Simulation summary

Compound, Space group, Theory, Result, lab value
Na2GeO3, C2/m, "a learned potential, on a structure that the potential relaxed and DFT didn't", "volume by a learned potential, on a structure that it relaxed and DFT didn't 10.27 Å³ per atom; formation energy by a learned potential, on a structure that it relaxed and DFT didn't -1.996 eV per atom; energy above rivals by a learned potential, on a structure that it relaxed and DFT didn't 80 meV per atom", Na2GeO3 (Cmc21): volume 13.78 Å³/atom (diffraction)
triclinic Be3P4O13, "P1, #1", r²SCAN, net moment 0.0 μB/atom, -
tetragonal Zr2Nb5C2, "P4/nmm, #129", r²SCAN, volume 16 Å³/atom, -
rhombohedral GaAlO3, "R3c, #161", GGA-PBE, theoretical band gap 3.7 eV, "GaAlO3 (alloy, R-3c): band gap 6.45 eV (film, XPS energy-loss onset)"
Ba7Gd2O10, R-3m, r²SCAN, largest atomic moment 6.86 μB; magnetisation 0.00 T; lead of parallel spins over the best other order -3 meV per magnetic atom, -
rhombohedral thallium mononitrate, "R3m, #160", HSE, theoretical least direct gap 4.94 eV; density 4.73 g/cm³; energy above competing phases -120 meV/atom, "TlNO3 (orthorhombic, Pnma): density 5.56 g/cm³ (single crystal)"
tetragonal GdRhIrSi2, "P4/nmm, #129", r²SCAN, volume 16 Å³/atom, -
Ba9Sr40Zn26, P2/m, r²SCAN, volume 42 Å³/atom, -